* La9In3C2 (space group P-3m1): r2SCAN meta-GGA density of states within about 0.4 eV of the Fermi energy 0.756 states/eV per atom
* monoclinic Ni₆AlCu (space group #12): r2SCAN+rVV10 magnetization M 0.4 Bohr magnetons per atom
* MgTa3Fe8 (space group P3m1), neutral Mg-on-Ta antisite (next to 12 Fe, 1 Mg and 3 Ta), 36-atom cell: DFT (PBEsol) (remark: doubtful: the cells may be in different spin or electronic states, so their differences needn't come from the stated change) density of states within about 0.4 eV of the Fermi energy 1.073 states/eV per atom, spin polarization near EF -4.24 %, M_tot per cell 27.24 μB, maximum local spin moment 1.466 μB
* Zr5SnSb2 (space group C2/c): r2SCAN meta-GGA density of states within about 0.4 eV of the Fermi energy 0.724 states/eV per atom
* rhombohedral Mg₃ZrCu₄ (space group #166): MACE-MPA-0 (machine-learned potential) Hill-averaged shear modulus GH 32.87 GPa, E_VRH 85.98 GPa, C11 140.2 GPa, C12 53.41 GPa, C13 40.34 GPa, C33 125.7 GPa
* As2OSeS (space group C2/m): SevenNet-0+D3(BJ) (machine-learned potential) formation energy from the elements -0.4 eV per atom
* Cs2WBr6 (space group Fm-3m), (111) surface, 18.3 Å film: PET-OMAD-S (machine-learned potential) γ_surf 0.1 J m⁻²
* trigonal HfZr₂S₆ (space group #162), nanosheet, layer count 1: HLE17 electron affinity (EA) 6.5 eV
* tetragonal LaPdSb₂ (space group #129), (100) surface plane, 6.7 Å thick layer: HISS+SOC density of states within about 0.2 eV of the Fermi energy 0.523 states/eV per atom
* monoclinic CrAuSe₄ (space group #10), Ta incorporated on the Cr sublattice, site fraction 1/4: WC (remark: doubtful: the moment doesn't fit the electron count, so bands are partly filled on this k-mesh) M_tot per cell 2.646 μB, maximum local spin moment 3.064 μB
* monoclinic SrPb₂Ti₃O₉ (space group #6), Nb incorporated on the Ti sublattice (site 2 of 3), site fraction 1/6: r2SCAN meta-GGA lattice parameter a 5.660 Å, b lattice parameter 3.935 Å, c-axis length 9.047 Å, average distance from the impurity site to the 5 nearest atoms 1.969 Å, per-atom volume change ΔV/V0 0.402 %
* tetragonal Ga₈Sn (space group #139), (110) surface plane, 12.3 Å thick layer: r2SCAN meta-GGA density of states within about 0.2 eV of the Fermi energy 0.380 states/eV per atom
* tetragonal Y₃ZnGa₂ (space group #123): DFT (PBEsol) formation energy from the elements -0.6 eV per atom
* cubic BaSr₂O (space group #227), K incorporated on the Sr sublattice, site fraction 1/16: r2SCAN+rVV10 (remark: doubtful: the moment doesn't fit the electron count, so bands are partly filled on this k-mesh) computed electronic gap between occupied and empty levels 0.000 eV
* Ta3V3N10 (space group Amm2): r2SCAN meta-GGA mean V–neighbor distance (6 nearest neighbors) 2.009 Å
* cubic SrCaGe (space group #216): r2SCAN meta-GGA volume per atom 34 Å^3/atom; vs observed: SrCaGe (Pnma): volume = 30.77 Å³/atom (diffraction)
* monoclinic In₂S₂Se (space group #15): HSE06 hybrid DFT formation energy from the elements -0.6 eV per atom
* Sc3Zn4Si2 (space group P-62m): r2SCAN+D3(BJ)-ATM formation energy from the elements -0.6 eV per atom
* orthorhombic Sc₂HfPd₃Ge₃ (space group #38): HSE06 hybrid DFT (remark: doubtful: it includes the strain energy of another functional's geometry) formation energy from the elements -1.0 eV per atom
* In5NP3As (space group R3m): r2SCAN meta-GGA volume per atom 24 Å^3/atom
* In2V2O7 (space group C2/m), (110) surface, 15.4 Å film: HSE06 hybrid DFT (remark: doubtful: the cells may be in different spin or electronic states, so their differences needn't come from the stated change) electron affinity (EA) 5.5 eV
* trigonal CaMg₂N₂ (space group #164): r2SCAN meta-GGA computed maximum gap around the Fermi energy 2.777 eV, computed electronic gap between occupied and empty levels 2.777 eV; vs observed: band gap = 3.2 eV (trigonal P-3m1, powder, 300 K, diffuse reflectance)
* tetragonal TiIrNi₂Ge₂ (space group #99): optPBE-vdW density of states within about 0.4 eV of the Fermi energy 0.976 states/eV per atom
* triclinic KCl₃ (space group #2), (001) surface plane, 15.2 Å thick layer: DFT (PBEsol) computed band gap 2.4 eV